DFT results

We ran DFT (LDA) on a 2D sheet of ScSbSeTe$_2$ and found that its calculated band-gap energy is 1.00 eV.

We ran DFT-PBE on WC-type VN and found that its N(E$_F$) is 0.139 states/eV per atom.

When wurtzite BP (uniaxial [11$\bar{2}$0] strain of -3%) is calculated with DFT-PBE, the E(ε) − E(0) is 13.89 meV per atom and the tension-positive uniaxial stress is -12.81 GPa.

When NaBiTeSe (space group P3m1) (P3m1 ordering, 67% unlike pairs) is calculated with DFT-PBE, the calculated band-gap energy is 1.10 eV.

We ran MACE-MPA-0 (machine-learned potential) on WSiC2 (space group P63mc) (-3% biaxial strain in the (0001) plane, other dimensions held) and found that its lowest optical phonon frequency at Γ (imaginary shown as negative) is 64.57 cm⁻¹.

We ran PBE0 on SiGe5N8 (space group I-4) (-0.75% biaxial strain in the (001) plane) and found that its calculated lowest direct band-gap energy E$_{dir}$ is 4.545 eV.

We ran PW91 on Ni2CoPd (space group P-6m2) (remark: doubtful: it includes the strain energy of another functional's geometry) and found that its ΔE$_f$ is 0.06 eV atom⁻¹.

We ran hybrid DFT (HSE06) on CdZnO$_2$ (space group P3m1) (-2% (0001) biaxial strain) and found that its calculated lowest direct band-gap energy E$_{dir}$ is 1.420 eV.

We ran DFT-PBEsol on LiMgZnMn$_3$O$_8$ (space group R3m) and found that its volume is 9.8 Å^3/atom.

When YSc$_2$In$_3$N$_6$ (space group C2) is calculated with PET-OMat-S (machine-learned potential), the bulk modulus B is 164 GPa.

When erniggliite (Tl$_2$As$_2$SnS$_6$) (-1.2% (0001) biaxial strain) is calculated with DFT-PBE, the volume is 26.7 Å^3/atom. As measured, unstrained Tl2As2SnS6 (P-3) has a volume of 25.17 Å³/atom (diffraction).

We ran revTPSS on Nb2WCN2 (space group P3m1) (-1.6% uniaxial deformation along [0001]) and found that its calculated band-gap energy is 0.00 eV.